Calculated properties

Ba1 Ca1 Se8 Si4 Sr8 [Pmn21] | r2SCAN meta-GGA | V/N: 30 Å³/atom
V9W3Au6C8 [P31m] | r2SCAN meta-GGA | V/N: 12 Å³/atom
Ca3 O20 V17 [R-3m] | r2SCAN+U | V/N: 11 Å³/atom
brookite TiO2 [Pbca] | r2SCAN+U | V/N: 11 Å³/atom; vs lab value: volume 10.72 Å³/atom (diffraction)
O8 Sn3 Ta2 [C2/c] | HSE06 hybrid DFT | V/N: 15 Å³/atom
Os2 P2 Th1 [Pnma] | r2SCAN meta-GGA | V/N: 17 Å³/atom
Ba1 C4 F1 K9 N8 O1 [P2] | r2SCAN meta-GGA | V/N: 18 Å³/atom
Lu5 S2 Se6 [P4332] | r2SCAN+rVV10 | V/N: 26 Å³/atom